SCAN run on NaLiSb2Se4 (Cm), (010) surface, 14.3 Å film finished: computed band gap = 0.38 eV
PBEsol run on Al3P2As (100) surface (Imm2), 5.9 Å thin film finished: mean distance to the nearest neighbour = 2.363 Å, distance between the film's outermost nuclei = 4.462 Å, shortest distance between two atoms = 2.328 Å
PBE+D3 run on tetragonal SrC2 (I4/mmm), neutral C-site vacancy (V_C), 48-atom supercell (remark: doubtful: the moment doesn't fit the electron count, so bands are partly filled on this k-mesh) finished: net spin moment of the cell = 2.355 μB, largest spin moment on one atom = 1.680 μB
r2SCAN run on InCu3O2 (0001) surface (R-3m), 16.2 Å thin film finished: surface energy = 0.17 J/m²
PBEsol run on h-MgO (0001) surface, 12.7 Å thin film finished: ionization potential = 5.57 eV [lab value: MgO (Fm-3m): ionisation energy = 6.7 eV (MIES)]
PBEsol run on Li2HfMoO6 (R3), W replacing Mo (W_Mo), 1/4 substitution finished: lattice constant a = 5.151 Å, lattice constant c = 13.78 Å, mean distance from the doped site to its 6 nearest neighbours = 1.926 Å, change in volume per atom = 0.144 %
PBE+D4 run on KNa2SbS4 (I-42m) finished: mean electron effective mass = 0.89 electron masses
PBE+D2 run on VAsBr (P3m1), freestanding sheet, 2L finished: net magnetic moment = 0.20 μB per atom
AM05 run on ordered In0.5Sc0.5N (11-20) surface (P3m1), 5.3 Å thin film (remark: doubtful: it includes the strain energy of another functional's geometry) finished: surface energy = 1.54 J/m²
LDA run on C (I41/amd), neutral monovacancy (V_C), (001) biaxial strain ε = -1%, 32-atom cell, relative to the pure elements (remark: doubtful: it includes the strain energy of another functional's geometry) finished: formation energy = 6.85 eV [lab value: C (graphite, P63/mmc): vacancy formation energy = 7 eV (experimental estimate)]
r2SCAN run on 4H-ZnSe finished: formation energy = -0.84 eV per atom [lab value: ZnSe (F-43m): formation enthalpy = -159.1 kJ/mol (298 K)]
LDA run on SnSb2Te4 (R-3m), freestanding sheet, layer count 1 finished: cleavage energy = 0.33 J/m²
PBE+D3(BJ) run on SnCuO2 (P4mm), neutral Cu-on-Sn antisite (Cu_Sn), 32-atom supercell finished: mean outward shift of the defect site's first shell of neighbours = -0.045 Å, largest shift of a host atom = 0.110 Å
PET-OMat-S (machine-learned potential) run on beta-GaS (P63/mmc), neutral Ga interstitial, 32-atom cell, Ga-rich (remark: doubtful: it includes the strain energy of another functional's geometry) finished: formation energy = 1.44 eV
PBE run on ordered Cd0.5Zn0.5O (P3m1) finished: volume = 14.6 Å³ per atom
PBEsol run on Pd3P, thin film exposing the (010) face, ~7 Å thick, outermost Pd replaced by Sc finished: work function = 3.00 eV
PBE run on Ge2SiN4 (I-42d), O replacing N (O_N), 1/16 substitution finished: substitution energy = -0.67 eV
r2SCAN+rVV10 run on α-PbO2-type TiO2, N replacing O (N_O), 1/16 substitution finished: net spin moment of the cell = 1 μB, largest spin moment on one atom = 0.622 μB
r2SCAN run on rock-salt NaBr (001) surface (Fm-3m), 15.1 Å thin film finished: electron affinity = 1.77 eV [lab value: NaBr (Fm-3m): electron affinity = 0.4 eV (experimental parameter quoted from the review by Poole et al.)]
PBE+D3(BJ) run on tsumoite (BiTe), Se replacing Te (Se_Te) (site 2 of 3), 5.56% Se substitution finished: lattice constant a = 4.405 Å, lattice constant c = 23.67 Å, mean distance from the doped site to its 6 nearest neighbours = 3.201 Å, change in volume per atom = -1.042 %
PBEsol run on InGaAlSb3 (010) surface (Imm2), 4.4 Å thin film finished: mean distance to the nearest neighbour = 2.650 Å, distance between the film's outermost nuclei = 3.670 Å, shortest distance between two atoms = 2.604 Å
r2SCAN run on Ti3Ta3Al2C4 (P-3m1), neutral Ti-site vacancy (V_Ti) (3-fold site), 48-atom simulation cell, with respect to the elemental phases (remark: doubtful) finished: formation energy = 5.20 eV
PBEsol run on SrTiO3 (P4/mbm), F substituting for O (site 2 of 2), 1 in 18 (remark: doubtful) finished: net spin moment of the cell = 0.132 μB, largest spin moment on one atom = 0.030 μB
LDA run on ZrSn3Se8 (P-3m1), freestanding sheet, layer count 1 (remark: doubtful: the gap is so narrow that the bands may be crossed or inverted) finished: computed band gap = 0.10 eV